1. antiferrodistortive strontium titanium oxide: PET-OMat-S (machine-learned potential) (remark: without LO-TO splitting) ω_max(Γ) 791 1/cm; vs lab value: SrTiO3 (cubic perovskite, Pm-3m): highest zone-centre phonon 546 cm⁻¹ (earlier experimental reports)
2. GeSi5N8 in R-3m, -1.5% biaxial strain in the (0001) plane: GGA-PBEsol (remark: without LO-TO splitting) ω_max(Γ) 966 1/cm
3. titanium orthosilicate in #65: LDA (remark: without LO-TO splitting) ω_max(Γ) 868 1/cm
4. ZnHgS2 in #156, biaxially strained by -2.4% in the (0001) plane: LDA (remark: without LO-TO splitting) ω_max(Γ) 355 1/cm
5. Ca2FeH6 in Fm-3m: MACE-MPA-0 (machine-learned potential) (remark: without LO-TO splitting) ω_max(Γ) 1762 1/cm
6. AgHf in #129: MACE-MPA-0 (machine-learned potential) (remark: without LO-TO splitting) ω_max(Γ) 151 1/cm
7. HfMoO5 in C2/m, -2.4% uniaxial strain along [100], other dimensions held: PET-OMat-S (machine-learned potential) (remark: without LO-TO splitting) ω_max(Γ) 931 1/cm
8. MgZrRuSn in F-43m: SevenNet-l3i5 (machine-learned potential) (remark: without LO-TO splitting) ω_max(Γ) 191 1/cm
9. molybdenum(IV) selenide, two-dimensional (2D) nanosheet, ε_biax = +1.5% in plane: GFN1-xTB (tight binding) (remark: without LO-TO splitting) ω_max(Γ) 296 1/cm
10. PtPd2GaAl2 in Cmmm: PET-OMat-S (machine-learned potential) (remark: without LO-TO splitting) ω_max(Γ) 288 1/cm
11. PbGe2SiO8 in #3, using the SnGe2SiO8 cell parameters: GGA-PBE (remark: without LO-TO splitting) ω_max(Γ) 836 1/cm
12. CsNaF2 in R-3m: GGA-PBE (remark: without LO-TO splitting) ω_max(Γ) 254 1/cm
13. HfLu in P-6m2: GGA-PBE (remark: without LO-TO splitting) ω_max(Γ) 112 1/cm
14. L10 FeNi in #123: SevenNet-0 (machine-learned potential) (remark: without LO-TO splitting) ω_max(Γ) 284 1/cm
15. GeSi3 in #12, at 4 GPa: LDA (remark: without LO-TO splitting) ω_max(Γ) 533 1/cm; vs lab value: Si0.75Ge0.25 (diamond-type random alloy, Fd-3m): highest zone-centre phonon 502 cm⁻¹ (film, 300 K, Raman scattering)
16. cubic calcium zirconium trioxide: rigid-ion Morse (force field) (remark: without LO-TO splitting) ω_max(Γ) 926 1/cm